δ′-NbN [P63/mmc], (11-20) surface, 4.5 Å film by GGA-PBE → work function 3.94 eV [experiment: NbN (phase not stated): work function 3.92 eV]
wurtzite ZnO [P63mc], F substituting for O, 1 in 18 by GGA-PBEsol → cell parameter a 3.247 Å, cell length c 5.254 Å, average distance from the dopant site to its 4 nearest neighbors 2.170 Å, ΔV$_{atom}$/V$_{atom}$ 1.740 %
PbSiGe$_{2}$ [R3m, #160], neutral missing Pb atom (VPb), 28-atom cell by DFT-LDA → density of states N(E) averaged over approximately E$_{F}$ ± 0.4 eV 0.272 states/eV per atom
ZrCo$_{2}$ [Fd-3m, #227], Hf incorporated on the Zr sublattice (HfZr), 25% Hf by GGA-PBEsol → cell parameter a 6.788 Å, average distance from the dopant site to its 16 nearest neighbors 2.840 Å, ΔV$_{atom}$/V$_{atom}$ -0.439 %
IrCoSi$_{2}$(001) [P2$_{1}$, #4], 9.3 Å film by MACE-MPA-0 (machine-learned potential) → surface energy 1.71 J m-2
SnGeSTe(010) [Cm, #8], 6.3 Å film by GGA-PBE → surface energy 0.29 J m-2
InGaN2 [R3m], neutral O interstitial, 28-atom cell by r2SCAN meta-GGA → calculated largest gap near E$_{F}$ 0.790 eV, calculated HOMO-LUMO energy gap ΔE$_{HL}$ 0.790 eV [experiment: In0.5Ga0.5N (alloy, wurtzite, P63mc): band gap 1.75 eV (film, 295 K, optical absorption)]
chalcopyrite ZnSiP2 [I-42d] by GGA-PBE → cell volume per atom 19.3 Å³ per atom
ordered Al$_{0.75}$In$_{0.25}$P [P-43m, #215], neutral interstitial Li (Li$_\text{i}$), 32-atom cell, from the pure elements by GGA-PBE (remark: doubtful: it includes the strain energy of another functional's geometry) → defect formation energy 0.54 eV
Se$_{5}$S$_{4}$ [P1, #1] by PBE+D3(BJ) → ΔH$_{f}$ -0.01 eV atom⁻¹
germanium diselenide(010) [Fdd2, #43], 9.7 Å film by PBE+D3 → IP 5.80 eV
AuGaGeTeSe$_{3}$ [P1, #1] by MACE-MPA-0 (machine-learned potential) → cell volume per atom 27.5 Å³ per atom
InGa$_{3}$Al$_{2}$P$_{6}$ [Pmm2, #25], Zn incorporated on the Al sublattice (ZnAl), 1 in 4 by MACE-MPA-0 (machine-learned potential) → energy of substitution 0.62 eV
AlGaN2 [P3m1], neutral N-on-Al antisite, 36-atom cell, from the pure elements by PBE+D3(BJ) (remark: doubtful: it includes the strain energy of another functional's geometry) → defect formation energy 8.84 eV
WMoS$_{2}$Se$_{2}$ [Pm, #6] by PBE+D3(BJ) → Voigt–Reuss–Hill shear modulus 44.53 GPa, Young's modulus (Voigt–Reuss–Hill average) 106.9 GPa
Cs5Sr2BiSb2 [I4mm], (100) surface, 9.0 Å film by GGA-PBE (remark: doubtful: the cells may differ in a second way, such as a distortion that only some of them made, so their differences needn't come from the stated change) → extent of the slab's atomic coordinates along the surface normal 8.119 Å
ordered Zr$_{0.5}$Ti$_{0.5}$Se$_{2}$, free-standing 2D crystal, under +0.5% of biaxial strain in its plane by GFN1-xTB (tight binding) → density of states N(E) averaged over approximately E$_{F}$ ± 0.4 eV 0.876 states/eV per atom
LaYAl$_{2}$O$_{6}$ [R32, #155], neutral missing Y atom (VY), 40-atom cell by GGA-PBEsol → net spin magnetization integrated over the cell 2.943 μ_B, largest local magnetic moment (spin contribution) 0.250 μ_B
δ2-molybdenum mononitride(10-10), 10.0 Å film by optB88-vdW → density of states N(E) averaged over approximately E$_{F}$ ± 0.2 eV 0.746 states/eV per atom
pretulite (scandium phosphate) by GGA-PBEsol → cell volume per atom 10.5 Å³ per atom [experiment: volume 10.50 Å³/atom (diffraction)]
SnGe3 [P-3m1], (10-10) surface, 10.8 Å film, hydrogen-capped by GGA-PBEsol → electron affinity 4.01 eV
blue gold (AuIn$_{2}$), neutral missing Au atom (VAu), 24-atom cell by GGA-PBEsol → mean radial displacement of the defect's first coordination shell (positive outward) -0.137 Å, maximum host-atom displacement Δr$_{max}$ 0.137 Å
Cs$_{2}$CaZnBr$_{6}$ [Fm-3m, #225] by GGA-PBE → cell parameter a 11.12 Å, volumetric mass density 4.104 g cm⁻³, nearest-neighbor distance averaged over all atoms 2.940 Å, shortest interatomic distance 2.662 Å
lead tetrafluoride [I4/mmm, #139], free-standing 2D crystal, 3 layers by PBE+D3 → electron affinity 8.29 eV
C1b MnPtSb(110), 6.6 Å film by r2SCAN meta-GGA (remark: doubtful) → density of states N(E) averaged over approximately E$_{F}$ ± 0.2 eV 0.343 states/eV per atom, spin polarisation in the vicinity of the Fermi level 26.88 %
PbCdTe$_{2}$ [R3m, #160] by r2SCAN+D3(BJ) → cell parameter a 4.543 Å, cell length c 25.68 Å, volumetric mass density 6.237 g cm⁻³, nearest-neighbor distance averaged over all atoms 2.881 Å, mean spacing of neighbouring layers 8.561 Å
ordered CdS$_{0.75}$Se$_{0.25}$ [P-43m, #215] by GGA-PBE → calculated largest gap near E$_{F}$ 0.870 eV, calculated HOMO-LUMO energy gap ΔE$_{HL}$ 0.870 eV
Ti$_{4}$CS(100) [I-4m2, #119], 4.5 Å film by GGA-PBEsol → work function 3.72 eV
ordered GaTe$_{0.75}$S$_{0.25}$ [Cm, #8] by r2SCAN+D3(BJ)-ATM → cell volume per atom 28.5 Å³ per atom
ordered Ta$_{0.75}$Nb$_{0.25}$C [I4/mmm, #139], neutral missing C atom (VC) (next to 1 Nb and 5 Ta), 32-atom cell, from the pure elements by PET-MAD-S 1.6 (machine-learned potential) → defect formation energy 0.60 eV
ordered Hf$_{0.5}$Ti$_{0.5}$Si [P2$_{1}$/m, #11], Nb incorporated on the Hf sublattice (NbHf), 1 in 8 by GGA-PBE → density of states N(E) averaged over approximately E$_{F}$ ± 0.4 eV 0.377 states/eV per atom
IrCoCuAl$_{3}$ [P4mm, #99], neutral Co on the Al site (CoAl) (next to 6 Al, 4 Co and 4 Ir), 24-atom cell by GGA-PBEsol (remark: doubtful) → net spin magnetization integrated over the cell 4.136 μ_B